DFT results

In4GaN5 (Imm2), (100) surface, 5.2 Å film | DFT (PBEsol) | calculated smallest direct gap: 0.684 eV; vs experiment: Ga0.2In0.8N (alloy, P63mc): band gap 0.98 eV (film, 10 K, photoluminescence)
(100)-oriented tetragonal AgMgRbTe₂ surface (#119), 9.0 Å thick | HISS+SOC (remark: doubtful: the cells may differ in a second way, such as a distortion that only some of them made, so their differences needn't come from the stated change) | calculated smallest direct gap: 2.348 eV
(10-10)-oriented trigonal Cd₆Se₅Te surface (#157), 6.5 Å thick | HSE06 hybrid DFT | calculated smallest direct gap: 2.588 eV
(010)-oriented monoclinic PSbSnZn surface (#9), 8.4 Å thick | HISS | calculated smallest direct gap: 1.550 eV
RbS₂Sc, (11-20) slab, around 10 angstroms thick, outermost rubidium swapped out for cesium | HISS | calculated smallest direct gap: 3.209 eV
(100)-oriented tetragonal AsGaIn₂Sb₂ surface (#119), 11.0 Å thick | HSE06 hybrid DFT | calculated smallest direct gap: 1.017 eV
Cd2ZnSe3, (110) film, about 8 Å thick ({21-30} on the underlying hexagonal axes), with Te for the outermost Se | vdW-DF2 | calculated smallest direct gap: 1.470 eV
monoclinic FKSe₂Zr (#11) | HISS | calculated smallest direct gap: 2.340 eV
(11-20)-oriented rhombohedral F₆RaSn surface (#148), 7.6 Å thick | HSE06 hybrid DFT | calculated smallest direct gap: 7.649 eV
orthorhombic Hg₂MgS₃ (#36) | HSE12 | calculated smallest direct gap: 2.042 eV
monoclinic S₃SeZr₂ (#12), two-dimensional crystal, 2 monolayers | HSE06+D3 | calculated smallest direct gap: 1.612 eV
HgZn2S2Te (Imm2) | SG4 (remark: doubtful: the gap is so narrow that the bands may be crossed or inverted) | calculated smallest direct gap: 0.135 eV
rhombohedral AlAsSeZn (#160) | HSE12s | calculated smallest direct gap: 2.516 eV | hole mass (harmonic mean over directions): 0.284 m_e
monoclinic BiCuS₃Sr (#11) | PBEsol+D3(BJ) | calculated smallest direct gap: 0.956 eV
(010)-oriented orthorhombic AlIn₂Sb₃ surface (#44), 20.3 Å thick | DFT (PBEsol) | calculated smallest direct gap: 0.642 eV
CaYIr, (110) film, about 7 Å thick | HSE06 hybrid DFT (remark: doubtful: the gap is so narrow that the bands may be crossed or inverted) | calculated smallest direct gap: 0.102 eV